K2Zn6O7(100) slab [P42/mnm], thickness t = 10.8 Å / PBE0@PBE / electron affinity (EA) 3.33 eV
ZrSnSe2S2 [P2/m] / DFT-LDA (remark: doubtful) / N(E) within ~0.4 eV of E_F 0.223 states/eV per atom
LaYZr2O7 [Imma] / PW91 (remark: doubtful: it includes the strain energy of another functional's geometry) / alloy formation enthalpy from the Fd-3m parent compounds La2Zr2O7 and Y2Zr2O7 3.321 meV/atom
NbSnS4 [C2/m], atomically thin sheet, 1 ML / PBE+D3(BJ) / mean nearest-neighbor separation 2.497 Å / thickness d from the bottommost to the topmost atom 2.917 Å / a 3.497 Å / lattice parameter b 6.431 Å
MoSiC2(11-20) slab [P3m1], thickness t = 6.2 Å / vdW-DF / N(E) within ~0.2 eV of E_F 0.364 states/eV per atom
3C-SiC [F-43m] / DFT (PBE) / Voigt–Reuss–Hill shear modulus 187.0 GPa / modulus of elasticity (Hill average) 433.7 GPa / C11 383.6 GPa / C12 126.8 GPa / C44 240.5 GPa / Hill-averaged Poisson ratio 0.160 [experiment: shear modulus = 191 GPa (β), Young's modulus = 430 GPa (β, cubic), C11 = 390 GPa (cubic), C12 = 142 GPa (β, single crystal, 298 K), C44 = 256 GPa (zinc blende (3C, beta), quoted earlier experiment), Poisson's ratio = 0.19 (β)]
NiZnSn2(10-10) slab [P-3m1], thickness t = 3.6 Å / DFT (PBE) / N(E) within ~0.2 eV of E_F 0.686 states/eV per atom
TiTaC2 [R-3m], point defect V(Ti)^{0}, pure-element reservoirs, 28-atom supercell / DFT (PBEsol) / E_form 6.77 eV
hexagonal Pd2Si(10-10) slab, thickness t = 22.4 Å / DFT (PBEsol) / mean nearest-neighbor separation 2.434 Å / film thickness t from the outermost nuclear positions 20.84 Å / closest atom–atom distance 2.355 Å
W2Mo(010) slab [Fmmm], thickness t = 8.9 Å / DFT (PBE) / vacuum work function 4.84 eV
InAlO3(100) slab [C2/m], thickness t = 12.8 Å / HSE06 hybrid DFT / electron affinity (EA) 3.81 eV
FeNiB2 [Pmn21] / DFT (PBE) / a 3.074 Å / lattice parameter b 5.197 Å / lattice parameter c 3.960 Å / crystallographic density D_x 7.149 g/cm³ / mean nearest-neighbor separation 1.966 Å / closest atom–atom distance 1.845 Å
PdSeS [P21/c], (001) surface, 8.7 Å film / DFT (PBE) / N(E) within ~0.2 eV of E_F 0.332 states/eV per atom
Mg2Be4P3N(010) slab [Cm], thickness t = 5.3 Å / HSE06@PBE / calculated minimum direct energy gap 1.520 eV
SnGeSb4Te8 [Cm], atomically thin sheet, 2L / PBE+D3(BJ) / mean nearest-neighbor separation 2.969 Å / thickness d from the bottommost to the topmost atom 24.84 Å / mean spacing of neighbouring layers 13.72 Å
RuWO5 [Amm2] / CHGNet 0.3.0 (machine-learned potential) / lowest zone-center optical phonon frequency (negative if imaginary) 69.28 cm⁻¹
GaAl2As2Sb [P3m1], point defect Al(Sb)^{0}, 24-atom supercell / r2SCAN meta-GGA / mean radial shift ⟨Δr⟩ of the defect's first neighbours (negative if inward) -0.041 Å / maximum host-atom displacement 0.103 Å
Al2TeSe, sheet / DFT-LDA (remark: doubtful) / ionisation energy 5.55 eV
Sn3GeO8 [Cmmm] / HSEsol / calculated max. energy gap near E_F 2.639 eV / calculated gap between the highest occupied and lowest unoccupied levels 2.639 eV
δ-HfN / rev-vdW-DF2 (remark: doubtful: it includes the strain energy of another functional's geometry) / formation energy per atom -1.95 eV per atom [experiment: formation enthalpy = -373.6 kJ/mol (298.15 K)]
B2 YCu(110) slab, thickness t = 9.7 Å / DFT-LDA / N(E) within ~0.2 eV of E_F 0.831 states/eV per atom
SiO2 [C2], point defect V(O)^{0} (site 5 of 5), 36-atom simulation cell, O-rich chemical potentials / DFT (PBEsol) / E_form 5.91 eV
SrCaTi2O6 [Fm-3m] / r2SCAN0 (remark: doubtful: it includes the strain energy of another functional's geometry) / alloy formation enthalpy from the Pm-3m parent compounds SrTiO3 and CaTiO3 2.661 meV/atom
Pd6Si2Ge [P-6] / PET-OMat-S (machine-learned potential) / bulk elastic modulus 165 GPa